{"formula": "AuYOSe", "sg": "Cmme, orthorhombic", "xc": "evGW0@PBEsol", "calculated smallest direct gap [eV]": 0.858}
{"formula": "α-Cu2BaSe2", "xc": "HSE06", "calculated smallest direct gap [eV]": 1.753, "optical transition energy (median) [eV]": 5.464, "observed": "band gap = 1.63 eV (diffuse reflectance)"}
{"formula": "cobalt iodide (CoI3)", "sg": "C2/m, monoclinic", "case": "-0.8% axial strain in the [010] direction", "xc": "SCAN+rVV10", "calculated smallest direct gap [eV]": 1.058}
{"formula": "magnesium thallium aluminum telluride (MgTlAlTe4)", "sg": "I-4, tetragonal", "xc": "r2SCAN", "calculated smallest direct gap [eV]": 1.052}
{"formula": "SrPdCl6", "sg": "R-3m", "xc": "PBEsol", "calculated smallest direct gap [eV]": 0.800}
{"formula": "Bi2O2Se", "sg": "I4/mmm", "xc": "HSE06", "calculated smallest direct gap [eV]": 2.186, "hole conductivity effective mass (directional harmonic mean) [m_e]": 0.457, "observed": "hole mass = 2.41 m_e (single crystal, longitudinal, ARPES)"}
{"formula": "magnesium titanium oxide (MgTiO3)", "sg": "Cmcm, orthorhombic", "case": "in the MgSiO3 lattice", "xc": "DD-RSH-CAM", "calculated smallest direct gap [eV]": 4.392, "observed": "unstrained MgTiO3 (geikielite, R-3): band gap = 3.7 eV"}
{"formula": "Mg2MoO5", "sg": "Cmcm", "xc": "RS-DDH", "calculated smallest direct gap [eV]": 3.909, "optical transition energy (median) [eV]": 7.282}
{"formula": "Zn3MgSTe3", "sg": "Amm2, orthorhombic", "case": "+2% axial strain in the [100] direction", "xc": "HSE06", "calculated smallest direct gap [eV]": 1.400, "hole conductivity effective mass (directional harmonic mean) [m_e]": 0.350, "E_strained − E_unstrained [meV atom⁻¹]": 2.042, "uniaxial stress σ (positive in tension) [GPa]": 1.080}
{"formula": "C2N4O4Se3", "sg": "C2/c", "xc": "revPBE0", "calculated smallest direct gap [eV]": 2.590}
{"formula": "Sr2GeO2Te2", "sg": "C2/m, monoclinic", "case": "P = 1.5 GPa", "xc": "B3PW91", "calculated smallest direct gap [eV]": 1.891}
{"formula": "PF3", "sg": "Ama2, orthorhombic", "case": "+0.75% (100) biaxial strain", "xc": "TASK", "calculated smallest direct gap [eV]": 7.502}
{"formula": "ferroelectric thiourea (CH4N2S)", "xc": "HSE06+D3", "calculated smallest direct gap [eV]": 4.600}
{"formula": "GaIn3Se3S", "sg": "R3m, rhombohedral", "case": "under +1.2% shear between [11-20] and [0001]", "xc": "HSE06+D3(BJ)", "calculated smallest direct gap [eV]": 1.288}
{"formula": "cesium tin bromide (CsSn2Br5)", "sg": "I4/mcm, tetragonal", "case": "+1.5% axial strain in the [110] direction", "xc": "r2SCAN", "calculated smallest direct gap [eV]": 2.854, "observed": "unstrained CsSn2Br5 (I4/mcm): optical gap = 3.3 eV (powder, diffuse reflectance)"}
{"formula": "C8H6S2", "sg": "P21/c, monoclinic", "xc": "evGW@r²SCAN", "calculated smallest direct gap [eV]": 5.046}
{"formula": "SrPbSCl2", "sg": "P2/m", "xc": "SOGGA11-X", "calculated smallest direct gap [eV]": 4.525}
{"formula": "orthorhombic BeSiN2", "case": "-1.5% (010) biaxial strain", "xc": "PBEsol", "calculated smallest direct gap [eV]": 5.123}
{"formula": "lanthanum zinc platinum oxide (La2ZnPtO6)", "sg": "R-3, rhombohedral", "xc": "HSE06", "calculated smallest direct gap [eV]": 3.512}
{"formula": "NaHgPS4", "sg": "I-4", "xc": "HSE06", "calculated smallest direct gap [eV]": 3.593, "hole conductivity effective mass (directional harmonic mean) [m_e]": 1.504}
{"formula": "C10H10Cl2HgN6O2", "sg": "P-1", "case": "at 0.5 GPa", "xc": "DD-RSH-CAM", "calculated smallest direct gap [eV]": 5.815}
{"formula": "magnesium niobium nitride (Mg2NbN3)", "sg": "Cmce, orthorhombic", "xc": "HSE06", "calculated smallest direct gap [eV]": 2.447}
{"formula": "zirconium titanium sulfide (ZrTiS4)", "sg": "P2/m, monoclinic", "case": "-1.5% (100) biaxial strain", "xc": "HSE06+D3", "calculated smallest direct gap [eV]": 1.076, "E_strained − E_unstrained [meV atom⁻¹]": 5.892, "mean in-plane stress σ_∥ (positive = tensile) [GPa]": -2.720}
{"formula": "2H-CuYO2", "case": "(0001)-plane biaxial strain: -4.5%, cell clamped out of plane", "xc": "r²SCANh", "calculated smallest direct gap [eV]": 3.820, "optical transition energy (median) [eV]": 8.240}
{"formula": "lithium lutetium niobium oxide (LiLu2NbO6)", "sg": "P21/c, monoclinic", "case": "-0.8% (010) biaxial strain", "xc": "HSE06", "calculated smallest direct gap [eV]": 5.301, "E_strained − E_unstrained [meV atom⁻¹]": 0.782, "mean in-plane stress σ_∥ (positive = tensile) [GPa]": -1.338}
{"formula": "barium bismuth scandium sulfide (BaBi2Sc2S7)", "sg": "R32, rhombohedral", "xc": "HSE06", "calculated smallest direct gap [eV]": 3.492}
{"formula": "C10H22MgN4O16P4", "sg": "P-1, triclinic", "case": "P = 4 GPa", "xc": "LDA", "calculated smallest direct gap [eV]": 4.367}
{"formula": "lithium zinc gallium oxide (LiZn2GaO4)", "sg": "I-42m, tetragonal", "xc": "r²SCAN0", "calculated smallest direct gap [eV]": 4.591}
{"formula": "PbTl2F2I4", "sg": "I4/mmm, tetragonal", "xc": "rev-vdW-DF2", "calculated smallest direct gap [eV]": 0.361}
{"formula": "rubidium silver carbide (RbAgC2)", "sg": "P4/mmm, tetragonal", "xc": "PBEsol", "calculated smallest direct gap [eV]": 2.586}
{"formula": "ZnCu2SiS4", "sg": "Pmn21, orthorhombic", "case": "+1.5% axial strain in the [010] direction", "xc": "HSE06", "calculated smallest direct gap [eV]": 2.747, "observed": "unstrained ZnCu2SiS4 (wurtz-stannite, Pmn21): smallest direct gap = 3.32 eV (300 K)"}
{"formula": "Mo2W2SeTe7", "sg": "P3m1, trigonal", "xc": "evGW0@PBEsol", "calculated smallest direct gap [eV]": 0.760}